First-principles data

At the DFT (r2SCAN) level, LiSrCuO2 [P2/c] shows a mean atomic volume of 13.3 Å³/atom.
At the DFT (r2SCAN) level, Pd₄Sc₃Ge₂Si₂ [Immm] shows a resistivity × MFP, worst axis of 31.8 ×10⁻¹⁶ Ω m².
At the r2SCAN+rVV10 level, CdPrCsTe₃ [Cmcm] shows a mean atomic volume of 38.7 Å³/atom. Measurements on it find a volume of 38.59 Å³/atom (293 K, diffraction).
At the DFT (r2SCAN) level, Sn₃Co₂La₉ [P3̄m1] shows a La–Co nearest-neighbor distance of 2.59 Å and a La–Sn nearest-neighbor distance of 3.67 Å.